Simulation summary

crystal, space group, case, functional, remark, result, experimental value
zinc-blende GaN, "F4̄3m, no. 216", -3% strain applied along the [111] axis, WC, -, calculated bandgap 1.46 eV, "unstrained GaN (zincblende, F-43m): band gap 3.3 eV (0 K)"
NaBaScWO₆, "F4̄3m, no. 216", -, PBEsol, -, E_f -2.82 eV/atom, -
Ca₂Mg₂SiGe₅, "Pm, no. 6", -, OFR2, -, calculated bandgap 0.00 eV, -
Ti₂CN, "Pnnm, no. 58", same cell size and shape as Zr₂CN, HSE06, -, calculated bandgap 0.00 eV, -
GaAl₂N₂As, "I4̄m2, no. 119", -, HSE06, -, density of electronic states g(E) within roughly 0.2 eV on either side of the Fermi level 0.065 states/eV per atom, -
K₂CaH₃F, "Immm, no. 71", +0.5% isotropic strain within the (001) plane, PET-MAD-S 1.6 (machine-learned potential), without LO-TO splitting, top zone-centre optical mode 1280 cm^-1, -
CuCd₂GaSe₄, "I4̄2m, no. 121", -, PBEsol, doubtful: the gap is so narrow that the bands may be crossed or inverted, calculated smallest valence-to-conduction band gap at the same k-point 0.135 eV, -
GdSeF, "P4/nmm, no. 129", -, PBEsol, -, m_e* 1.27 m0, -
NbPtCuAl, "F4̄3m, no. 216", -, MACE-MPA-0 (machine-learned potential), -, atomic volume 15.2 Å3/atom, -
MgBe3Se4, P63mc, -, PET-OMat-S+D3(BJ) (machine-learned potential), -, atomic volume 18.8 Å3/atom, -
SrYAgTe3, Cmcm, -, HSE06, -, calculated bandgap 1.48 eV, -
SiC, P-6m2, -0.5% uniaxial strain along [11-20], rev-vdW-DF2, -, atomic volume 13.8 Å3/atom, unstrained SiC (R3m): volume 10.33 Å³/atom (diffraction)
Mg₂LiCuV₂O₈, "Amm2, no. 38", -, LDA, doubtful, orientationally averaged effective hole mass (harmonic average) 2.611 m0, -
Al₂PAs, "P3m1, no. 156", +2.4% isotropic strain within the (0001) plane, PBEsol, -, atomic volume 22.5 Å3/atom, -
Zr3C2, P-3m1, -1.5% biaxial strain in the (11-20) plane, r2SCAN, -, minimum optical phonon frequency ω_min at the Γ point (imaginary modes negative) 122.3 cm^-1, -
CoCu₂Sn₂, "P6̄m2, no. 187", -, HSE06, -, atomic volume 16.1 Å3/atom, -
Pd₂Cd₅Cu, "Cmmm, no. 65", -, PET-OMat-S (machine-learned potential), doubtful: it relaxed to a cell whose proportions differ from the given one's by over 8%; without LO-TO splitting, top zone-centre optical mode 177 cm^-1, -
Cd₆SeS₃Te₂, "C2, no. 5", +1.2% [100]/[010] shear strain, HSE06, without LO-TO splitting, top zone-centre optical mode 265 cm^-1, -
Ba2MgWO6, Fm-3m, on the lattice of Ba2CdWO6, r2SCAN, -, static k value 42.0, "unstrained Ba2MgWO6 (complex perovskite, Fm-3m): static permittivity 19 (at microwave frequency)"
orthorhombic YInO₃, -, at 4.5 gigapascals, r2SCAN, -, atomic volume 12.6 Å3/atom, YInO3 (P63cm) at ambient pressure: volume 13.86 Å³/atom (diffraction)
InAl₃N₄, "P3m1, no. 156", same cell size and shape as GaAl₃N₄, WC, -, calculated smallest valence-to-conduction band gap at the same k-point 1.659 eV, -
Al₅P₂AsN₂, "I4̄m2, no. 119", at 1.5 gigapascals, HSE06, -, calculated bandgap 1.82 eV, -
HfTi3Si2C6, P3m1, -, r2SCAN, -, E_f -0.27 eV/atom, -
Al₄N₃P, "Pm, no. 6", -, PBEsol on HSE06 bands with spin–orbit coupling, -, spherically averaged electron mobility μ_n (300 K) 682.3 cm²/Vs; directionally averaged hole mobility at 300 K 92.58 cm²/Vs, -